Simulation summary

intermetallic La2Pd2Cd (P4/mbm, no. 127) by HSE06 (remark: doubtful) → density of states within about 0.2 eV of the Fermi level 0.578 states/eV per atom
AgGePd2Si2Y3 (Amm2, no. 38), uniaxial strain ε = +3% along [100] by LDA → density of states within about 0.2 eV of the Fermi level 0.585 states/eV per atom
lead cadmium selenide (Pb3CdSe4) (P4/mmm, no. 123), uniaxial strain ε = -4.5% along [110] by WC → density of states within about 0.2 eV of the Fermi level 0.047 states/eV per atom
cesium magnesium lead arsenide (CsMg2Pb2As3) (Pmmm, no. 47) by PBEsol → density of states within about 0.2 eV of the Fermi level 0.154 states/eV per atom
InGa3N3Sb (Cm) by AM05 → density of states within about 0.2 eV of the Fermi level 0.157 states/eV per atom
Se5TeZr3 (R3, no. 146), (0001) in-plane biaxial strain of -3% by rev-vdW-DF2 → density of states within about 0.2 eV of the Fermi level 0.193 states/eV per atom, energy relative to the unstrained cell 17.29 meV/atom, mean in-plane stress, positive in tension -3.595 GPa
intermetallic GdZn5 (P6/mmm, no. 191) by PBEsol → density of states within about 0.2 eV of the Fermi level 0.404 states/eV per atom, spin polarisation near the Fermi level -7.46 %, largest spin moment on one atom 6.801 μB
intermetallic Hf2NbGa2 (P4/mbm, no. 127) by SCAN+rVV10 → density of states within about 0.2 eV of the Fermi level 0.827 states/eV per atom
intermetallic Ru3Ir2Ni2 (R-3m, no. 166), (10-10) in-plane biaxial strain of +2% by r2SCAN → density of states within about 0.2 eV of the Fermi level 1.270 states/eV per atom, mean in-plane stress, positive in tension 11.09 GPa
tantalum chromium sulfide (Ta2CrS6) (P-31m, no. 162) by MS0 → density of states within about 0.2 eV of the Fermi level 0.233 states/eV per atom, spin polarisation near the Fermi level -89.48 %, largest spin moment on one atom 2.582 μB
NiAs-type niobium monosulfide by PBEsol → density of states within about 0.2 eV of the Fermi level 0.661 states/eV per atom, mean Fermi velocity 5.216 10⁵ m/s
intermetallic V8W (I4/mmm, no. 139) by rev-vdW-DF2 → density of states within about 0.2 eV of the Fermi level 1.512 states/eV per atom
intermetallic Ti5Mo3 (P4/mmm, no. 123) by LAK → density of states within about 0.2 eV of the Fermi level 1.484 states/eV per atom
CLa2Pb2Ru2 (C2/m, no. 12), at 0.5 gigapascals by PBEsol → density of states within about 0.2 eV of the Fermi level 0.577 states/eV per atom
yttrium ruthenium gallium carbide (YRu2GaC) (Cmcm, no. 63) by GAM → density of states within about 0.2 eV of the Fermi level 0.868 states/eV per atom
tungsten aluminum carbide (W5Al2C3) (R-3m, no. 166), (11-20) in-plane biaxial strain of -3% by PBEsol → density of states within about 0.2 eV of the Fermi level 0.602 states/eV per atom, energy relative to the unstrained cell 32.96 meV/atom, mean in-plane stress, positive in tension -12.92 GPa
intermetallic Co5Pd4Ni (P3m1, no. 156), uniaxial strain ε = +2% along [1-100] by OFR2 → density of states within about 0.2 eV of the Fermi level 0.963 states/eV per atom, spin polarisation near the Fermi level -68.83 %, largest spin moment on one atom 1.986 μB
intermetallic Au2InBi2 (P63/mmc, no. 194), at 2 gigapascals by PBEsol → density of states within about 0.2 eV of the Fermi level 0.339 states/eV per atom
SrPbZrVO6 (F-43m) by TPSS → density of states within about 0.2 eV of the Fermi level 0.330 states/eV per atom, spin polarisation near the Fermi level 99.73 %, largest spin moment on one atom 0.917 μB
SSe5VZr2 (Cm, no. 8) by rev-vdW-DF2 → density of states within about 0.2 eV of the Fermi level 0.527 states/eV per atom, spin polarisation near the Fermi level 79.07 %, largest spin moment on one atom 1.112 μB
L21 MnPd2Sb by PBEsol → density of states within about 0.2 eV of the Fermi level 0.434 states/eV per atom, mean Fermi velocity 5.380 10⁵ m/s, spin polarisation near the Fermi level -16.39 %, largest spin moment on one atom 3.913 μB [experimental value: ordered moment = 4.4 μB (for Mn, magnetic and neutron diffraction study)]
yttrium nitride (Y2N3) (P-3m1, no. 164) by OFR2 → density of states within about 0.2 eV of the Fermi level 1.250 states/eV per atom
ZnSnGePAs (P1), -2% biaxial strain in the (001) plane by LDA → density of states within about 0.2 eV of the Fermi level 0.054 states/eV per atom, energy relative to the unstrained cell 7.780 meV/atom, mean in-plane stress, positive in tension -3.054 GPa
intermetallic Mn5Ta (P-62m, no. 189) by WC → density of states within about 0.2 eV of the Fermi level 1.087 states/eV per atom, spin polarisation near the Fermi level -21.44 %, largest spin moment on one atom 3.298 μB
intermetallic V2WNb2 (R-3m, no. 166) by PBEsol → density of states within about 0.2 eV of the Fermi level 1.241 states/eV per atom, shear modulus (Hill average) 41.47 GPa, Young's modulus (Hill average) 116.8 GPa, elastic constant C11 260.9 GPa, elastic constant C12 181.5 GPa, elastic constant C13 189.0 GPa
L10 AuCu (P4/mmm, no. 123), (100) in-plane biaxial strain of -1.5% by optB88-vdW → density of states within about 0.2 eV of the Fermi level 0.306 states/eV per atom, mean Fermi velocity 11.08 10⁵ m/s, energy relative to the unstrained cell 2.981 meV/atom, mean in-plane stress, positive in tension -1.451 GPa
intermetallic MoRu2Al6 (Fmmm, no. 69), (001) in-plane biaxial strain of +1% by r2SCAN → density of states within about 0.2 eV of the Fermi level 0.658 states/eV per atom, energy relative to the unstrained cell 2.617 meV/atom, mean in-plane stress, positive in tension 2.740 GPa
Ta8Hg (I4/mmm), on the lattice of Ta8Zn by PBEsol → density of states within about 0.2 eV of the Fermi level 0.803 states/eV per atom
Pt2HfGe2 (I4/mmm) by rVV10 (remark: doubtful: it relaxed to a cell whose proportions differ from the given one's by over 8%) → density of states within about 0.2 eV of the Fermi level 0.443 states/eV per atom
Ge2La2OY2 (I4/mmm, no. 139) by HSE06 → density of states within about 0.2 eV of the Fermi level 0.763 states/eV per atom
intermetallic TiMn2In (P4/mmm, no. 123), in the TiMn2Al lattice by WC → density of states within about 0.2 eV of the Fermi level 0.584 states/eV per atom, mean Fermi velocity 2.451 10⁵ m/s, spin polarisation near the Fermi level -43.77 %, largest spin moment on one atom 1.673 μB
SrCa3Rh2Ag2N2 (Fmmm) by TPSS → density of states within about 0.2 eV of the Fermi level 0.410 states/eV per atom